Simulation summary

| compound | space group | system | method | result |
|---|---|---|---|---|
| Au2SiO3 | Cmcm, #63 | temperature: 300 | DFT-r2SCAN | lattice thermal conductivity along the c axis at 300 K (BTE, r2SCAN) 10.20 W/(m K) |
| zinc indium tin phosphide ZnIn2SnP4 | I-4, #82 | - | r2SCAN+rVV10 | E_f -0.31 eV/atom |
| rhenium manganese boride ReMnB2 | Pmc21, #26 | - | DFT-r2SCAN | rms Fermi velocity 3.24 10⁵ m/s; Drude plasma frequency for E ∥ a 3.38 eV; ωp (E ∥ b) 3.12 eV; ωp,c 3.11 eV |
| Pb4Sb2Te | R-3m | - | DFT-r2SCAN | cell volume per atom 34.0 A^3/atom |
| Mg-Pd-Sn compound Mg6Pd3Sn | P4/mmm, #123 | - | phonons alone in PBEsol, at 300 K | electron mean free path at 300 K 12.3 nm |
| W11Sc9Ge4Si12 | Pm, #6 | - | a learned potential, Reuss's bound at 300 K, on a structure that the potential relaxed and DFT didn't | MLIP-predicted bulk modulus (Reuss average) at 300 K 173.9 GPa |
| sodium lithium tin antimonide Na4Li8Sn3Sb | Pm-3m, #221 | pH: 7 | a Pourbaix diagram (r2SCAN, with tabulated energies of ions and oxides) | ΔG_pbx (pH 7, 1.23 V) 3.95 eV/atom; atomic fraction lost to dissolution or gas evolution at pH 7 and 1.23 V (excluding O and H) 81 %; volume ratio of oxygen-containing solid products to the parent phase at pH 7 and 1.23 V 0.3 |
| calcium magnesium mercury silicide CaMg4HgSi | P4/mmm, #123 | - | r2SCAN, from the optical spectrum | Drude plasma frequency 3.99 eV |
| Li4UO5 | I4/m | - | DFT-HSE06 | calculated VBM–CBM gap 4.04 eV |
| ordered Zn6Ga0.5Al1.5Sb4Te5 | P1, #1 | (1 0 0) slab | DFT-r2SCAN | specific surface energy 0.65 J m⁻² |
| ordered Ga1.5Al0.5O3 | R-3, #148 | - | DFT-r2SCAN | lattice thermal conductivity κa at 300 K from r2SCAN BTE calculations 11.45 W/(m K); κL along b at 300 K (r2SCAN, phonon BTE) 11.45 W/(m K); lattice thermal conductivity along the c axis at 300 K (BTE, r2SCAN) 14.73 W/(m K); phonon mean free path at 50% cumulative lattice thermal conductivity at 300 K (BTE, r2SCAN) 83.6 nm; Tr(κL)/3 of the isotopically pure material at 300 K (BTE, r2SCAN functional) 12.62 W/(m K); relative weight of four-phonon processes in the scattering of heat-conducting phonons at 300 K (r2SCAN Boltzmann transport) 4.3 % |
| samarium actinium beryllium oxide SmAcBe2O5 | Cc, #9 | - | DFT-r2SCAN | high-frequency dielectric constant 4.03; lowest Γ-point optical vibrational wavenumber 56 cm⁻¹; top of the phonon spectrum at Γ with the LO–TO correction applied 926 cm⁻¹; mean polar phonon frequency 103 cm⁻¹ |
| V3SbO10 | P1, #1 | gap: HSE06, wavelength: 248, period: 100, width: 30, height: 150 | Meep, on r2SCAN with the gap of HSE06 | extinction ratio of the wire grid at 248 nm 47.9 dB; WGP transmittance at 248 nm 41 % |
| gallium tin telluride Ga8Sn3Te17 | P4, #75 | - | an independent-particle absorption spectrum (r2SCAN+rVV10, shifted to HSE06's gap) | E(α = 1 μm⁻¹) 1.58 eV; zero-frequency birefringence at the independent-particle level 0.232; polarization-dependent absorption edge shift 0.20 eV; n(0) (IPA) 3.55; ε∞ (IPA) 12.63; theoretical maximum solar cell efficiency for a film 50 nm thick 19.3 % |
| LiNiO2 | I-4m2 | - | r2SCAN+U | maximum magnetic moment on an individual atom 0.96 μB; magnetic polarization J 0.00 T; energy change from FM to the most stable non-FM ordering -45 meV per magnetic atom |
| Sc3AgO | Pm-3m | - | DFT-r2SCAN | shear modulus 71 GPa; elastic modulus 175 GPa |